Calculated properties

## Au₂InGaSe₄ (I4̄2m)
DFT-r2SCAN results
density: 7.118 g/cm³
mean distance to the nearest neighbour: 2.510 Å
lattice constant a: 5.860 Å
lattice constant c: 12.15 Å
mean distance from the Au site to its 4 nearest neighbours: 2.598 Å

## Sc6SnSiO2 (Fm-3m)
DFT-r2SCAN results
density: 4.462 g/cm³
mean distance to the nearest neighbour: 2.366 Å
lattice constant a: 8.741 Å
mean distance from Sn to its 12 nearest neighbours: 3.090 Å
mean distance from Si to its 12 nearest neighbours: 3.090 Å

## Pb4CdSnSe6 (P-3m1)
DFT-HSE06 results
density: 7.614 g/cm³
mean distance to the nearest neighbour: 3.010 Å
lattice constant a: 4.289 Å
lattice constant c: 21.00 Å
mean distance from the Se site to its 6 nearest neighbours: 3.034 Å

## SrSc₂Te₄ (P2/m)
DFT-HSE06 results
density: 4.842 g/cm³
mean distance to the nearest neighbour: 2.963 Å
lattice constant a: 7.203 Å
lattice constant b: 4.273 Å
lattice constant c: 8.018 Å
β of the conventional cell: 107.1 °

## InP (P4₂/mnm)
DFT-r2SCAN results
density: 4.459 g/cm³
mean distance to the nearest neighbour: 2.537 Å
lattice constant a: 7.202 Å
lattice constant c: 4.187 Å
mean distance from In to its 4 nearest neighbours: 2.562 Å
observed: InP (F-43m): density = 4.78 g/cm³ (single crystal, 298 K)

## Zn₂Cd₃HgO₆ (P1)
DFT-PBEsol results
density: 7.215 g/cm³
mean distance to the nearest neighbour: 2.041 Å
lattice constant a: 5.932 Å
lattice constant b: 5.976 Å
lattice constant c: 6.033 Å
mean distance from Cd to its 4 nearest neighbours: 2.189 Å

## LiS₈ (C2)
DFT-r2SCAN results
density: 2.216 g/cm³
mean distance to the nearest neighbour: 1.978 Å
lattice constant a: 10.41 Å
lattice constant b: 7.444 Å
lattice constant c: 6.270 Å
β of the conventional cell: 125.7 °

## InScGaAl₂N₅ (Cm)
DFT-HSE06 results
density: 4.792 g/cm³
mean distance to the nearest neighbour: 1.946 Å
lattice constant a: 16.91 Å
lattice constant b: 3.249 Å
lattice constant c: 4.630 Å
β of the conventional cell: 105.7 °

## Ba₂AuAs (R3̄m)
DFT-r2SCAN results
density: 5.983 g/cm³
mean distance to the nearest neighbour: 3.313 Å
lattice constant a: 4.814 Å
lattice constant c: 22.67 Å
shortest distance from Au to another atom: 3.466 Å

## Mg₂HgZn₃Se₆ (P3m1)
DFT-r2SCAN results
density: 5.092 g/cm³
mean distance to the nearest neighbour: 2.497 Å
lattice constant a: 4.127 Å
lattice constant c: 20.32 Å
mean distance from the Se site to its 4 nearest neighbours: 2.534 Å

## Cu₃TaSe₄ (P4̄3m)
DFT-r2SCAN results
density: 6.551 g/cm³
mean distance to the nearest neighbour: 2.416 Å
lattice constant a: 5.586 Å
mean distance from the Ta site to its 4 nearest neighbours: 2.435 Å
observed: a = 5.66 Å (powder, X-ray diffraction)

## BPO4 (F-43m)
DFT-r2SCAN results
density: 2.208 g/cm³
mean distance to the nearest neighbour: 1.458 Å
lattice constant a: 6.827 Å
mean distance from the P site to its 4 nearest neighbours: 1.509 Å
observed: BPO4 (I-4): density = 2.81 g/cm³